Computed values

| Crystal | Space group | System | expt. | Functional | Volume [Å³ per atom] |
|---|---|---|---|---|---|
| TiTaNi6 | I4/mmm | non-spin-polarized | - | r2SCAN | 12 |
| KMnW2O8 | C2/c | - | - | r2SCAN | 17 |
| Ti4P3 | I-43d | - | volume 14.65 Å³/atom (diffraction) | r2SCAN | 15 |
| Ba4Pt2Bi | I-42d | - | - | r²SCAN+rVV10 | 35 |
| RbHf5N6 | P63/mmc | - | - | r2SCAN | 13 |
| Ti6Fe5In2 | Cmmm | - | - | PBEsol | 14 |
| K3Li4Ba4Zn4InF24 | P-43m | - | - | r2SCAN | 13 |
| Hf3CuBe5 | P-62m | - | - | r2SCAN | 13 |
| CsPtGa4Sn2 | P4/mmm | - | - | r2SCAN | 26 |
| CoNiB2 | Amm2 | - | - | r2SCAN | 8 |
| TiMnAl2 | P4/mmm | - | - | r2SCAN | 15 |
| NiPt2P6 | Pbca | - | - | r2SCAN | 15 |